Simulation summary

Compound	Space group	Case	experiment	Functional	Remark	Result
BaAg2SnS4	I222	-1.2% uniaxial strain along [010]	BaAg2SnS4 (I222): a = 6.885, b = 7.122, c = 8.136 Å (single crystal, single-crystal X-ray diffraction, on the paper's own axes); unstrained BaAg2SnS4 (orthorhombic, I222): density = 4.99 g/cm³ (single crystal, X-ray density)	HSE06 hybrid DFT	-	a-axis length 6.878 angstrom; lattice parameter b 7.181 angstrom; c-axis lattice parameter 8.264 angstrom; calculated density 4.882 g/cm3; average nearest-neighbor distance ⟨dNN⟩ 2.533 angstrom; shortest Sn–X distance (X in the first shell) 2.396 angstrom
Hg4SSe3	R3m	on the lattice of Cd4SSe3	-	DFT (PBEsol)	-	calculated electronic band gap 0.0 eV
MgYAl4	P-3m1	-	-	SCAN	-	calculated electronic band gap 0.0 eV
GaAl3N3Sb	Amm2, #38	-	-	DFT-LDA	doubtful: it includes the strain energy of another functional's geometry	ΔEf -0.8 eV per atom
hcp Ca	-	-	-	WC	-	Fermi velocity averaged over the Fermi surface 3.285 10⁵ m/s
Ga2Al2N3P	Cmm2, #35	-	-	r2SCAN meta-GGA	-	wavenumber of the lowest-lying optical phonon at the Brillouin zone centre (negative if imaginary) 156.4 1/cm
Pb3Te4	R-3m, #166	-	-	N12	doubtful: it includes the strain energy of another functional's geometry	ΔEf -0.1 eV per atom
zinc-blende AlAs	F-43m	+2% biaxial strain in the (111) plane, other dimensions held	-	DFT (PBEsol)	-	energy relative to the unstrained structure 9.608 meV per atom; mean in-plane normal stress in the tension-positive convention 3.274 GPa
Rb2ZnO2	I4/mmm, #139	-	-	PBEsol+D3(BJ)	-	calculated smallest direct gap 1.962 eV
rock-salt CaO	-	-3% (111) biaxial strain	unstrained CaO (Fm-3m): volume = 13.92 Å³/atom (298 K, diffraction)	PET-OMAD-S (machine-learned potential)	-	mean atomic volume 13 Å^3/atom
Rb2PdS2	Immm, #71	-	-	PET-OMat-S+D3(BJ) (machine-learned potential)	-	wavenumber of the lowest-lying optical phonon at the Brillouin zone centre (negative if imaginary) 61.58 1/cm
Ti5Pd	Cmmm, #65	uniaxial strain ∥ [100]: +3%, transverse dimensions constant	-	MEAM (force field)	without LO-TO splitting	top zone-centre optical mode 407 1/cm
SiO2	Ibam, #72	-	-	PET-MAD-S 1.6 (machine-learned potential)	-	wavenumber of the lowest-lying optical phonon at the Brillouin zone centre (negative if imaginary) -51.05 1/cm
AuCuZnAl	F-43m	-	-	HSE06 hybrid DFT	-	elastic constant C44 77.10 GPa; VRH Poisson's ratio 0.387
TiVCo2P2	P-4m2, #115	-	-	r2SCAN+SOC	-	net magnetization 0.2 μB/atom
Sn3GeSi6	R3m, #160	-	-	rev-vdW-DF2	-	mean atomic volume 25 Å^3/atom
Zr3IrCoNiAl3	P-6, #174	-	-	PET-OMat-S (machine-learned potential)	-	mean atomic volume 16 Å^3/atom
Nb4MoN5	Amm2	-	-	r2SCAN meta-GGA	-	electron-phonon coupling constant λ 0.322; electron mean free path λ (300 K) 10.37 nm
Mg4RhZn	P4/mmm, #123	-	-	r2SCAN+SOC	-	mean density of states in a window of roughly ±0.2 eV centred on EF 0.301 states/eV per atom
Rb2AuCl	Cmcm, #63	-	-	PET-OMAD-S (machine-learned potential)	-	B0 14 GPa
BaCaAg2Zn2	P-3m1, #164	-	-	r2SCAN meta-GGA	-	ΔEf -0.3 eV per atom
Nb5Mn	P4/mmm, #123	-	-	r2SCAN meta-GGA	-	mean density of states in a window of roughly ±0.4 eV centred on EF 0.947 states/eV per atom
ZrPd2Zn	P63/mmc, #194	-	-	PET-OMAD-S (machine-learned potential)	-	B0 143 GPa
In7As2Sb5	R3m	-0.75% uniaxial strain along [11-20]	-	DFT (PBEsol)	-	energy relative to the unstrained structure 0.302 meV per atom; σ_uniaxial (tensile > 0) -0.385 GPa